{"formula": "TiAg", "sg": "No. 164", "xc": "DFT (r2SCAN)", "mass density [g/cc]": 7.44, "decomposition energy ΔE_d (compound minus competing phases) [meV per atom]": 118, "cohesive energy [eV atom⁻¹]": 3.71, "density of states at the Fermi level [per eV per atom]": 0.70}
{"formula": "KCuHfSe3", "sg": "No. 63", "xc": "DFT (r2SCAN)", "formation enthalpy [eV atom⁻¹]": -1.3}
{"formula": "Fe2B", "sg": "P-62m", "xc": "DFT (r2SCAN)", "largest atomic magnetic moment [μB]": 2.60, "volume magnetization μ_0M [T]": 1.88, "modulus of the electron spin polarization P(E_F) [%]": 48, "energy of the lowest non-ferromagnetic order relative to the ferromagnetic state [meV per magnetic atom]": 92, "measured": "Fe2B (tetragonal CuAl2-type, I4/mcm): ordered moment = 1.9 μB (for Fe); Fe2B (tetragonal, I4/mcm): saturation magnetisation = 1.596 T (293 K)"}
{"formula": "Zn7Si3O12Te", "sg": "No. 218", "xc": "DFT (r2SCAN)", "net spin moment [μB/atom]": 0.0}
{"formula": "Na4Mg3CdH12", "sg": "P21/c", "xc": "DFT (r2SCAN)", "mean atomic volume [Å3/atom]": 11}
{"formula": "Hf2N2Te", "sg": "P21/m", "xc": "r2SCAN+rVV10", "formation enthalpy [eV atom⁻¹]": -1.7}
{"formula": "BaPt2O4", "sg": "No. 2", "xc": "DFT (r2SCAN)", "incompressibility [GPa]": 119}
{"formula": "MgPt5Si", "sg": "No. 123", "xc": "DFT (r2SCAN)", "mass density [g/cc]": 15.77, "decomposition energy ΔE_d (compound minus competing phases) [meV per atom]": 95, "cohesive energy [eV atom⁻¹]": 5.58, "density of states at the Fermi level [per eV per atom]": 0.68}
{"formula": "KLa2SbTe2", "sg": "No. 164", "xc": "r2SCAN+rVV10", "mean atomic volume [Å3/atom]": 37}
{"formula": "Sr2LaAlO5", "sg": "No. 69", "xc": "an estimate of Ce³⁺'s light (PBEsol ΔSCF and a learned potential's force constants)", "predicted Stokes shift ΔS of the Ce³⁺ activator [eV]": 0.37, "estimated spectral width of each of the two luminescence bands of trivalent cerium at 300 K [meV]": 250}
{"formula": "As2O5", "sg": "No. 15", "xc": "hybrid DFT (HSE06)", "formation enthalpy [eV atom⁻¹]": -1.1, "measured": "As2O5 (P212121): formation enthalpy = -217.9 kcal/mol (291 K)"}
{"formula": "BiMgTaO6", "sg": "No. 102", "case": "(110) surface plane", "xc": "r2SCAN+rVV10", "IE (semilocal DFT) [eV]": 7.91, "electron affinity (semilocal DFT) [eV]": 6.27}
{"formula": "Ba3PO2N2H", "sg": "No. 15", "case": "carriers: holes", "xc": "HSE06 with spin-orbit coupling where it matters, averaged at 300 K, over all directions", "direction-averaged hole mass from HSE06 [m0]": 2.59}
{"formula": "W26C27", "sg": "No. 187", "xc": "DFT (r2SCAN)", "net spin moment [μB/atom]": 0.0}
{"formula": "Pd3Sb", "sg": "No. 221", "xc": "DFT (r2SCAN)", "net spin moment [μB/atom]": 0.0}
{"formula": "KYPt4", "sg": "R-3m", "xc": "DFT (PBEsol)", "modulus of rigidity [GPa]": 54, "E-modulus [GPa]": 143}
{"formula": "willemite-II Si3N4", "case": "point defect H_i", "xc": "DFT (r2SCAN)", "remark": "in a cell of 28 atoms", "binding energy of an extra hydrogen atom to the host lattice [eV]": -3.40, "V(host + one H atom) − V(host) [Å3]": 2.6}
{"formula": "ZrTa2C3", "sg": "No. 15", "xc": "DFT (r2SCAN)", "net spin moment [μB/atom]": 0.0}
{"formula": "Ru4Al2Si", "sg": "No. 62", "xc": "DFT (r2SCAN)", "net spin moment [μB/atom]": 0.0}
{"formula": "Ba2OsO6", "sg": "No. 225", "xc": "DFT (PBEsol)", "formation enthalpy [eV atom⁻¹]": -2.0}
{"formula": "KCu2AsSe4", "sg": "No. 121", "xc": "a learned potential, on slabs that it relaxed and DFT didn't", "⟨γ⟩_Wulff (MLIP-relaxed slabs, not DFT-relaxed) [J/m^2]": 0.24, "area fraction of the dominant facet family in the Wulff shape (MLIP-relaxed slabs, no DFT relaxation) [%]": 49, "equilibrium morphology flatness from MLFF-optimised slabs without DFT re-optimisation": 1, "elongation of the equilibrium crystal shape from slabs relaxed with a machine-learned potential rather than DFT": 1.34, "sphericity of the equilibrium crystal shape from slabs relaxed with a machine-learning potential rather than DFT": 0.88}
{"formula": "ZrRu3Al2", "sg": "No. 164", "case": "(11-20) surface plane", "xc": "DFT (r2SCAN)", "remark": "on (11−20), next to Ru and Zr", "energy barrier for N2 dissociation from the molecularly adsorbed state (r²SCAN) [eV]": 0.92, "E_TS for N2 dissociation in r2SCAN [eV]": -0.31}
{"formula": "Ir2Si2O7", "sg": "C2/m", "xc": "DFT (r2SCAN)", "net spin moment [μB/atom]": 0.0}
{"formula": "Na18AuV5Cl36", "sg": "No. 10", "xc": "hybrid DFT (HSE06)", "calculated VBM–CBM gap [eV]": 2.2}